## TaSe2, sheet
PBEsol results
lowest ω_opt(Γ) (< 0 if imaginary): 135.0 cm-1

## ordered Hf0.5Zr0.5O2 (#47)
PBEsol results
conduction-band effective mass: 0.75 m0

## ordered CdSe0.25Te0.75 (#25)
r2SCAN results
theoretical minimum direct energy gap: 0.975 eV

## AgCu2Sn (P-6m2)
LDA results
cell volume per atom: 16.9 Å3/atom

## ordered AlSe0.5S0.5 (#187)
LDA results
lowest ω_opt(Γ) (< 0 if imaginary): 24.37 cm-1

## lonsdaleite Si
PBE results
remark: without LO-TO splitting
maximum zone-center phonon frequency (no LO-TO splitting): 498 cm-1
experimental value: highest zone-centre phonon 516 cm⁻¹ (4-layer polytype, powder, Raman at room temperature)

## GaAlAsSb (#156), uniaxially strained by -1% along [1-100]
PBE results
mean strain normal to the load axis: 0.262 %

## EuSrSeTe (#160), uniaxially strained by -1.5% along [0001]
PBE results
average Fermi velocity: 1.257 10⁵ m/s
largest local spin magnetic moment μ_spin: 6.613 Bohr magnetons
strain energy per atom: 1.206 meV/atom
uniaxial stress σ (positive in tension): -0.705 GPa

## InGaCuO4 (#160), under uniaxial strain of +1.5% in the [11-20] direction, other dimensions fixed
PBEsol results
magnetization M: 0.14 μ_B/atom

## ordered Sn0.25Si0.25Ge0.5 (#115), uniaxially strained by +1.2% along [001]
r2SCAN results
strain energy per atom: 0.864 meV/atom
uniaxial stress σ (positive in tension): 1.091 GPa

## MgSnO2 (#156)
SevenNet-0 (machine-learned potential) results
enthalpy of formation: -1.78 eV per atom

## AlGe2TaO6 (#225)
LDA results
unit cell dimension a: 7.601 Å
density: 6.794 g/cm3
average nearest-neighbor distance: 2.027 Å
shortest Ge–neighbor distance in the first coordination shell: 2.688 Å
distance from Ge to its farthest first-shell neighbor: 2.688 Å

## CsCl-type NiAl
RPBE results
remark: doubtful
average Fermi velocity: 6.830 10⁵ m/s

## CdZn5Se3Te3 (#156)
PET-OMAD-S+D3(BJ) (machine-learned potential) results
compression modulus: 57 GPa

## Co2CuAl2 (P3m1)
MACE-MPA-0 (machine-learned potential) results
enthalpy of formation: -0.17 eV per atom

## HfMoO5 (#31), 4 GPa
PBEsol results
unit cell dimension a: 3.796 Å
length of lattice vector b: 3.887 Å
c: 13.03 Å
density: 6.123 g/cm3
average nearest-neighbor distance: 1.870 Å
shortest O–neighbor distance in the first coordination shell: 1.728 Å

## ordered Hf0.25Zr0.75O2 (#65)
PBEsol results
enthalpy of formation: -3.55 eV per atom

## CoPtNi2 (R-3m)
EAM (force field) results
cell volume per atom: 11.9 Å3/atom

## Al3PAsSb (#156)
PET-OMAD-S+D3(BJ) (machine-learned potential) results
lowest ω_opt(Γ) (< 0 if imaginary): 49.83 cm-1

## BaZnCO3F2 (P63/m), -3% biaxial strain in the (10-10) plane
PET-OMat-S (machine-learned potential) results
cell volume per atom: 12.8 Å3/atom
experimental value: unstrained BaZnCO3F2 (P63/m): volume 12.56 Å³/atom (diffraction)

## Sc2TaVO8 (#82), (001) biaxial strain, ε = -3%
PBEsol results
cell volume per atom: 10.2 Å3/atom

## MgTi2O4 (#227), 5 GPa
RPBE results
density of states within about 0.4 eV of the Fermi energy: 0.574 states/eV per atom

## Mg2Cu2SiGeO8 (#44)
PBEsol results
cell volume per atom: 9.8 Å3/atom

## Mg2SnGeO6 (R3)
HSEsol results
theoretical minimum direct energy gap: 4.338 eV

## CuFeSn2O6 (#146)
PBE results
cell volume per atom: 12.0 Å3/atom

## rock-salt SnAs (#225)
PBE results
C44: 23.67 GPa

## GaB2N3 (#12)
r2SCAN+rVV10 results
cell volume per atom: 10.4 Å3/atom

## HfZrGeSiO8 (#82), (001) biaxial strain, ε = -0.8%
PBE results
(001) out-of-plane strain: 0.747 %

## L10 NiFe, uniaxially strained by +1.6% along [001]
EAM (force field) results
lowest ω_opt(Γ) (< 0 if imaginary): 192.2 cm-1

## B2 CaPd
SCAN results
compression modulus: 71 GPa

## ordered Sc0.6Ga0.4N (#139)
PBEsol results
theoretical minimum direct energy gap: 0.324 eV

## ordered Hf0.5Ti0.5C (#166)
MS2 results
density of states within about 0.2 eV of the Fermi energy: 0.133 states/eV per atom